Computed values

GGA-PBEsol run on bcc Mo finished: cell volume per atom = 15 Å3/atom; vs observed: volume 15.59 Å³/atom (diffraction)
MS2 run on CeLaTa2SeS in P4mm, 1 + 1 superlattice finished: cell volume per atom = 25 Å3/atom
PET-OMat-S (machine-learned potential) run on ZrNbCN in R3m finished: cell volume per atom = 12 Å3/atom
GGA-PBE run on MnSO4 in Cmcm finished: cell volume per atom = 13 Å3/atom; vs observed: volume 12.09 Å³/atom (diffraction)
PET-MAD-S 1.6 (machine-learned potential) run on ZrTaSi2 in #31 finished: cell volume per atom = 16 Å3/atom
PET-OMAD-S (machine-learned potential) run on ordered Rb0.5K0.5Cl in #123, 3 + 3 superlattice finished: cell volume per atom = 28 Å3/atom
PET-OMAD-S (machine-learned potential) run on TaWSi2C4 in I-4, 1 + 1 superlattice finished: cell volume per atom = 12 Å3/atom
MACE-MPA-0 (machine-learned potential) run on PdRuFe4 in #65, 1 + 1 superlattice finished: cell volume per atom = 13 Å3/atom
r²SCAN+D3(BJ) run on Sn2Ge2S3Se4Te in #156, 4 + 4 superlattice finished: cell volume per atom = 24 Å3/atom
PET-OMat-S (machine-learned potential) run on CrFeCN in P3m1, 2 + 2 superlattice finished: cell volume per atom = 10 Å3/atom
GGA-PBEsol run on BAlSb2 in P3m1 finished: cell volume per atom = 23 Å3/atom
PET-MAD-S 1.6 (machine-learned potential) run on ordered CdS0.5Se0.5 in #115 finished: cell volume per atom = 27 Å3/atom
MACE-MPA-0 (machine-learned potential) run on HfZrCN in #187, 2 + 2 superlattice finished: cell volume per atom = 13 Å3/atom
PET-OMat-S+D3(BJ) (machine-learned potential) run on Cs2V2I3Br3 in #164, 2 + 2 superlattice (remark: not the ground state) finished: cell volume per atom = 35 Å3/atom
r²SCAN+D3(BJ) run on LaThAg4 in #191, 1 + 1 superlattice finished: cell volume per atom = 23 Å3/atom
GGA-PBEsol run on RuCo4 in #12 finished: cell volume per atom = 11 Å3/atom
DFT-LDA run on TlPbI3 in Cmcm finished: cell volume per atom = 38 Å3/atom; vs observed: volume 40.81 Å³/atom (diffraction)
GGA-PBE run on MoWGe2Si2 in #35, 2 + 2 superlattice finished: cell volume per atom = 15 Å3/atom
MACE-MPA-0 (machine-learned potential) run on YScO3 in #194 finished: cell volume per atom = 14 Å3/atom
GGA-PBE run on TaVNb2As2P2 in Pmm2, 1 + 1 superlattice finished: cell volume per atom = 16 Å3/atom
GGA-PBE run on ordered HgTe0.5Se0.5 in #156 finished: cell volume per atom = 34 Å3/atom
GGA-PBEsol run on In2GaAlP4 in Pmm2 finished: cell volume per atom = 23 Å3/atom
r2SCAN meta-GGA run on antifluorite Rb2Se in #225 finished: cell volume per atom = 43 Å3/atom; vs observed: volume 42.97 Å³/atom (diffraction)
GGA-PBEsol run on InAlAsBi in #25 finished: cell volume per atom = 30 Å3/atom